First-principles data

Co4GaGe3 (R3), Pd substituting for Co (next to 6 Co, 1 Ga and 6 Ge), 1 in 16 by AM05 → density of states within about 0.4 eV of the Fermi level 0.724 states/eV per atom, spin polarisation near the Fermi level -15.46 %, net spin moment of the cell 2.487 μB, largest spin moment on one atom 0.194 μB
tetragonal Pt3PdSr2Sb4 (P-4m2, tetragonal), neutral Sb antisite on the Sr site (Sb_Sr), 30-atom cell by TM → density of states within about 0.4 eV of the Fermi level 0.435 states/eV per atom
MgAu6 (P4/mmm), neutral Au vacancy (12-fold site), 28-atom cell by GGA-PBEsol → density of states within about 0.4 eV of the Fermi level 0.282 states/eV per atom
hexagonal In3Hf5 (P63/mcm, hexagonal), neutral Hf interstitial (Hf_i), 32-atom cell by GGA-PBEsol → density of states within about 0.4 eV of the Fermi level 0.884 states/eV per atom
rhombohedral Sc8As3Te3Se (R-3m, rhombohedral), neutral Te vacancy (V_Te), 30-atom cell by SCAN+rVV10 → density of states within about 0.4 eV of the Fermi level 0.556 states/eV per atom
La2RhAl4Ge2 (C2/m), neutral H interstitial, 36-atom cell by AM05 → density of states within about 0.4 eV of the Fermi level 0.401 states/eV per atom
trigonal Al3Cu2 (P-3m1, trigonal) by BLYP → density of states within about 0.4 eV of the Fermi level 0.271 states/eV per atom
half-Heusler AuMnSb by BEEF-vdW → density of states within about 0.4 eV of the Fermi level 0.613 states/eV per atom, spin polarisation near the Fermi level -50.72 %, largest spin moment on one atom 4.221 μB, magnetocrystalline anisotropy (positive for an easy axis) 0.000 meV/atom, magnetocrystalline anisotropy per volume (positive for an easy axis) 0.000 MJ/m³, orbital moment of the most magnetic element 0.021 μB [lab value: ordered moment 4.2 μB (for Mn)]
Au7Cu2 (P-31m), Pt substituting for Au (next to 6 Au and 6 Cu), 1 in 21 by GGA-PBEsol (remark: doubtful) → density of states within about 0.4 eV of the Fermi level 0.258 states/eV per atom
hexagonal ordered W0.25Mo0.75Ru3 (P-6m2, hexagonal), neutral Ru vacancy (V_Ru) (next to 3 Mo, 8 Ru and 1 W), 48-atom cell by GGA-PBEsol → density of states within about 0.4 eV of the Fermi level 0.980 states/eV per atom
orthorhombic Al5Ni2RhCo2 (Amm2, orthorhombic) by DFT-LDA → density of states within about 0.4 eV of the Fermi level 0.487 states/eV per atom
tetragonal ordered Ba0.5Sr0.5MgSi (P4mm, tetragonal) by r2SCAN meta-GGA → density of states within about 0.4 eV of the Fermi level 0.096 states/eV per atom
SrMgInAl2 (Imm2), neutral Mg-on-Al antisite (8-fold site), 25-atom cell by r2SCAN+D3(BJ) → density of states within about 0.4 eV of the Fermi level 0.276 states/eV per atom
tetragonal BiSn5Y8 (I-4, tetragonal), neutral Sn vacancy (V_Sn) (site 2 of 2), 28-atom cell by v2-sregTM → density of states within about 0.4 eV of the Fermi level 0.818 states/eV per atom
tetragonal Al8Ni (I4/mmm, tetragonal), neutral Ni antisite on the Al site (Ni_Al) (next to 11 Al and 1 Ni), 27-atom cell by HISS → density of states within about 0.4 eV of the Fermi level 0.337 states/eV per atom
tetragonal Ga4Cu3La2Ge (P-4m2, tetragonal), neutral Ge antisite on the Cu site (Ge_Cu) (4-fold site), 40-atom cell by r2SCAN meta-GGA → density of states within about 0.4 eV of the Fermi level 0.351 states/eV per atom
orthorhombic Pt2WGe3 (Pmc21, orthorhombic), neutral Ge interstitial (Ge_i), 24-atom cell by r2SCAN meta-GGA → density of states within about 0.4 eV of the Fermi level 0.305 states/eV per atom
rhombohedral Al2CuNiPt2 (R3m, rhombohedral) by vdW-DF2 → density of states within about 0.4 eV of the Fermi level 0.528 states/eV per atom
tetragonal AuNi2MgN (P4/mmm, tetragonal), As-on-N substitution (As_N), 16.7% As by GGA-PBEsol → density of states within about 0.4 eV of the Fermi level 0.598 states/eV per atom
monoclinic MoZrPdSe6 (Cm, monoclinic), neutral Se vacancy (V_Se) (site 1 of 6), 27-atom cell by optB88-vdW → density of states within about 0.4 eV of the Fermi level 0.321 states/eV per atom
monoclinic ordered BaLaSi1.5Ge0.5 (Cm, monoclinic) by HSE06 hybrid DFT → density of states within about 0.4 eV of the Fermi level 0.551 states/eV per atom, energy of mixing from BaLaSi2 and BaLaGe2 in the Cmcm structure 3.682 meV/atom
HfPd2Ag (P4/mmm), Zr substituting for Hf, 1 in 8 by rev-vdW-DF2 → density of states within about 0.4 eV of the Fermi level 0.370 states/eV per atom
hexagonal ZnLaSi (P63/mmc, hexagonal) by AM05 → density of states within about 0.4 eV of the Fermi level 0.626 states/eV per atom
D022 vanadium trialuminide, Li-on-Al substitution (Li_Al) (site 2 of 2), 1 in 27 by HSE06 hybrid DFT (remark: doubtful: the average over energy may be far from the value at the Fermi level itself, and can even change the other way) → density of states within about 0.4 eV of the Fermi level 0.296 states/eV per atom